Simulation summary

crystal & symmetry & case & theory & remark & result & lab value \\
\hline
In$_3$Cu$_2$Ti$_3$ & P-62m, #189 & (0001) biaxial strain, ε = +0.8% & r²SCAN & - & magnetic moment 0.12 μB per atom & - \\
Zn$_3$Mg$_3$S$_5$Se & P1, #1 & - & WC & - & electron effective mass 0.19 electron masses & - \\
Ni$_5$Mn & P-62m, #189 & (0001) biaxial strain, ε = -1.5% & GGA-PBEsol & - & density of states within about 0.2 eV of the Fermi level 1.399 states/eV per atom; spin polarisation near the Fermi level -18.67 %; largest spin moment on one atom 2.798 μB; energy relative to the unstrained cell 6.062 meV/atom; mean in-plane stress, positive in tension -6.334 GPa & - \\
YRu3AlSn & P63/mmc & - & MACE-MPA-0 (machine-learned potential) & - & volume 18.2 Å³ per atom & - \\
NbMoB & Cmcm & - & PET-OMat-S (machine-learned potential) & - & lowest optical phonon at the zone centre (negative if imaginary) 151.5 cm⁻¹ & - \\
AgTi$_3$ & Pm-3m, #221 & - & MACE-MPA-0 (machine-learned potential) & - & formation energy 0.09 eV per atom & - \\
CuZr & Cm & -4.5% uniaxial strain along [001] & r²SCAN & - & lattice constant a 6.659 Å; lattice constant b 8.361 Å; lattice constant c 5.037 Å; density 7.457 g/cm³; mean distance to the nearest neighbour 2.620 Å; shortest distance from Zr to its first shell of neighbours 2.590 Å & unstrained CuZr (amorphous): density = 7.404 g/cm³ \\
C$_6$H$_{16}$O$_{14}$ & P-1, #2 & at a pressure of 8 GPa & rVV10 & - & volume 6.3 Å³ per atom & C6H16O14 (P-1) at ambient pressure: volume = 7.50 Å³/atom (295 K, diffraction) \\
bcc copper & - & - & r²SCAN & - & volume 11.5 Å³ per atom & Cu (Fm-3m): volume = 11.83 Å³/atom (diffraction) \\
GaInSb$_2$ & P4/mmm, #123 & [110] axis strained uniaxially by +2% & DFT-LDA & - & volume 25.6 Å³ per atom & - \\
HgCu$_2$GeSe$_3$Te & Cm, #8 & [010] axis strained uniaxially by +3.6% & PET-MAD-S 1.6 (machine-learned potential) & - & volume 24.8 Å³ per atom & - \\
RhIrCaO$_6$ & P-31m, #162 & - & SOGGA & - & formation energy -1.25 eV per atom & - \\
BaSnZrTiO6 & P4mm & -2.25% biaxial strain in the (001) plane & GGA-PBEsol & - & volume 13.7 Å³ per atom & - \\
Nb$_6$PbO$_{16}$ & Amm2, #38 & - & r2SCAN+rVV10 & - & calculated band gap 2.08 eV & - \\
Co$_4$MoHf$_5$ & P4/mmm, #123 & - & r²SCAN & - & lattice constant a 3.196 Å; lattice constant c 16.03 Å; density 12.41 g/cm³; mean distance to the nearest neighbour 2.757 Å; shortest distance from Hf to its first shell of neighbours 2.729 Å; longest distance from Hf to its first shell of neighbours 3.366 Å & - \\
2H-copper aluminum dioxide & - & - & r2SCAN+D4 & doubtful & hole mass (harmonic mean over directions) 4.882 m_e & CuAlO2 (delafossite 3R, R-3m): hole mass = 0.9 m_e (single crystal, in the basal plane, 300 K, ARPES) \\
C12H8O2S & C2/c & at 1.5 GPa & GAM & - & hole mass (harmonic mean over directions) 2.618 m_e & - \\
AlGa$_3$Co$_4$ & R-3m, #166 & at a pressure of 1.5 GPa & GGA-PBEsol & - & volume 11.3 Å³ per atom & - \\
Y4Ta2O11 & P-1 & - & SevenNet-0 (machine-learned potential) & - & shear modulus (Hill average) 69.77 GPa; Young's modulus (Hill average) 183.4 GPa; Poisson's ratio (Hill average) 0.314; longitudinal speed of sound in a polycrystal 6.181 km/s; transverse speed of sound in a polycrystal 3.217 km/s; elastic Debye temperature 456.4 K & - \\
Sn$_2$NaTe$_3$ & Immm, #71 & - & DFT-LDA & doubtful: it includes the strain energy of another functional's geometry & formation energy -0.44 eV per atom & - \\
ZnN4H8Cl2 & C2/m & - & SOGGA11 & doubtful: it relaxed to a cell whose proportions differ from the given one's by over 8% & formation energy -0.20 eV per atom & - \\
Ta$_5$C$_4$N & R-3m, #166 & - & r²SCAN & - & bulk modulus 334 GPa & - \\
ZrZnCu$_2$S$_4$ & Pmn2$_1$, #31 & - & GGA-PBEsol & - & formation energy -0.80 eV per atom & - \\
ZnS & P3m1 & -1% biaxial strain in the (10-10) plane & r²SCAN & - & volume 19.3 Å³ per atom & unstrained ZnS (8-layer polytype, P63mc): volume = 19.71 Å³/atom (diffraction) \\
LaMg$_2$Er & Fm-3m, #225 & - & HSE & - & magnetic moment 0.80 μB per atom & - \\
Mn2Au5 & C2/m & no spin & r²SCAN & doubtful: two programs disagree under PBEsol & lattice constant a 8.840 Å; lattice constant b 4.277 Å & - \\
Mg5S2SeTe2 & C2/m & - & GGA-PBEsol & - & volume 21.3 Å³ per atom & - \\
MgSbTe$_2$Br & C2/m, #12 & - & GW (G₀W₀@r2SCAN) & - & calculated band gap 2.08 eV & - \\
C$_4$Si & R3m, #160 & +2.4% [0001] uniaxial strain, lateral dimensions fixed & r²SCAN & - & mean distance to the nearest neighbour 1.627 Å; shortest distance from Si to its first shell of neighbours 1.770 Å; longest distance from Si to its first shell of neighbours 1.945 Å & - \\
CaAuZn2Ga & I4mm & - & r²SCAN & - & density of states within about 0.2 eV of the Fermi level 0.437 states/eV per atom; shear modulus (Hill average) 19.88 GPa; Young's modulus (Hill average) 54.67 GPa; elastic constant C11 90.26 GPa; elastic constant C12 51.79 GPa; elastic constant C13 69.65 GPa & - \\
InZn$_2$Nb & P4/mmm, #123 & - & PET-MAD-S 1.6 (machine-learned potential) & - & bulk modulus 109 GPa & - \\
Cr$_4$Mo$_2$V$_3$ & P-3m1, #164 & - & PET-OMat-S (machine-learned potential) & - & bulk modulus 224 GPa & - \\